Computed values

formula & symmetry & case & method & remark & result & experiment \\
\hline
TmPd6Si4 & P-6m2 & (20-21) surface & BEEF-vdW, on RPBE's structures & - & adsorption energy of H by BEEF-vdW -0.32 eV; adsorption energy of O by BEEF-vdW -1.44 eV; adsorption energy of H less that of O by BEEF-vdW 1.12 eV & - \\
Ir$_{7}$VN$_{16}$ & P1, no. 1 & - & r²SCANh & - & calculated band gap 0.00 eV & - \\
Ba$_{3}$GaO$_{5}$ & I4/mcm, no. 140 & - & r2SCAN meta-GGA & - & volume 17.2 Å³/atom & - \\
WSeS & P$\bar{3}$m1, no. 164 & - & r²SCAN+D4 & - & density 8.37 g/cm³; energy above competing phases 11 meV/atom & - \\
Ag$_{2}$CdSnSeS$_{3}$ & Cm, no. 8 & - & an optimally tuned hybrid (PBE-based) & - & tuned share of exact exchange at short range 27.1 %; spread of the Wannier function that it's tuned on 2.07 Å² & - \\
(410) Pt$_{2}$Ge$_{3}$ surface & Pnma, no. 62 & - & RPBE & on (410), next to Ge and Pt & energy of O2's fragments side by side in RPBE -3.09 eV & - \\
cubic perovskite BaSnO$_{3}$ & - & - & HSE06 with spin-orbit coupling where it matters, over all directions & - & electron effective mass 0.21 m_e & BaSnO3 (Pm-3m): electron mass 0.4 m_e (film, 298 K, from thermopower versus carrier density, La-doped, thermopower modulation) \\
YMoB$_{4}$ & Pbam, no. 55 & - & HSE06 hybrid DFT & - & calculated least direct gap 0.64 eV; calculated band gap with spin-orbit coupling 0.52 eV & band gap 0.28 eV (resistivity vs temperature) \\
K$_{2}$Ag$_{2}$SnSe$_{4}$ & P2/c, no. 13 & - & r²SCAN+rVV10 & - & density 4.89 g/cm³; energy above competing phases -2 meV/atom; cohesive energy 3.24 eV/atom & K2Ag2SnSe4 (monoclinic): density 4.845 g/cm³ (single crystal, X-ray density) \\
beta-VTeO4 & P21/c & - & r²SCANh & - & calculated band gap 2.91 eV & - \\
CaY$_{2}$BeO$_{5}$ & Pna2$_{1}$, no. 33 & - & PBEsol ΔSCF, scaled to measurement & - & estimated energy of Ce³⁺'s lowest 4f-5d absorption 2.89 eV & - \\
NiPdSi2 & P21/m & interstitial F & r2SCAN meta-GGA & with the framework broken & binding energy of one added F atom 0.65 eV & - \\
CuSn$_{8}$Ge$_{15}$O$_{48}$ & P1, no. 1 & - & r2SCAN meta-GGA & - & calculated band gap 0.75 eV & - \\
Ti$_{3}$CAs & Cmcm, no. 63 & - & r2SCAN meta-GGA & - & magnetic moment 0.00 μB/atom & - \\
A15 Nb$_{3}$Si & - & - & r2SCAN meta-GGA & - & volume 16.6 Å³/atom & Nb3Si (Pm-3m): volume 18.79 Å³/atom (diffraction) \\
Y$_{3}$SCl$_{3}$ & R$\bar{3}$, no. 148 & - & r²SCAN+rVV10 & - & shear modulus 17 GPa; Young's modulus 44 GPa & - \\
α-Cu3V2O8 & P-1 & (001) surface & r²SCAN+U+rVV10 & - & surface energy 0.74 J/m2 & - \\
HoBiSe$_{3}$ & Pnma, no. 62 & - & r²SCAN+rVV10 & - & volume 26.0 Å³/atom & - \\
Pb$_{6}$O(BO$_{3}$)$_{3}$Br & Pbcm, no. 57 & - & r²SCAN+rVV10 & - & density 7.54 g/cm³; energy above competing phases 2 meV/atom; cohesive energy 5.20 eV/atom & - \\
CuSe3Br & Pmna & - & HSE06 hybrid DFT & - & calculated band gap 1.83 eV & CuSe3Br (phase not stated): optical gap 2.0 eV (single crystal, 298 K, approximate value, spectral reflectance) \\
LiBaPb$_{11}$ & C2/m, no. 12 & nonmagnetic calculation & r²SCAN+rVV10 & - & formation energy -0.17 eV/atom & - \\
Sr4SnN4 & P-1 & - & r2SCAN meta-GGA & - & shear modulus 34 GPa; Young's modulus 88 GPa & - \\
WTeO6 & P21/c & - & HSE06 hybrid DFT & - & calculated band gap 3.45 eV & - \\
Hf$_{2}$Co$_{3}$Ni$_{4}$ & C2/m, no. 12 & - & r2SCAN meta-GGA & - & volume 12.6 Å³/atom & - \\
La3GaO & Pm-3m & (110) surface & r²SCAN+rVV10 & - & surface energy 1.15 J/m2 & - \\
Hf2Zn & I4/mmm & - & r²SCAN+rVV10 & - & bulk modulus 121 GPa & - \\
YAgSn & P$\bar{6}$2m, no. 189 & - & r2SCAN meta-GGA & - & formation energy -0.65 eV/atom & - \\
BaSr$_{7}$Sn$_{8}$F$_{48}$ & Fm$\bar{3}$m, no. 225 & - & r²SCAN0 & - & volume 21.0 Å³/atom & - \\
Ca$_{2}$CoNbO$_{6}$ & P2$_{1}$/c, no. 14 & - & r²SCAN+U & - & density 4.94 g/cm³; energy above competing phases 20 meV/atom & - \\
Na$_{3}$CuO$_{2}$ & P4$_{2}$/mnm, no. 136 & - & r2SCAN meta-GGA & - & shear modulus 17 GPa; Young's modulus 46 GPa & - \\
(211) Ta$_{2}$Cu surface & I4/mcm, no. 140 & - & the study of adsorption in HSE06+D4 (starting from r²SCAN's structures) & - & adsorption energy of H by HSE06+D4 -1.12 eV & - \\
(01$\bar{1}$2) Ga$_{2}$Hf$_{5}$N$_{3}$ surface & R$\bar{3}$m, no. 166 & - & r2SCAN meta-GGA & - & adsorption energy of H by r2SCAN -0.79 eV; adsorption energy of N by r2SCAN -2.00 eV; adsorption energy of H less that of N by r2SCAN 1.21 eV & - \\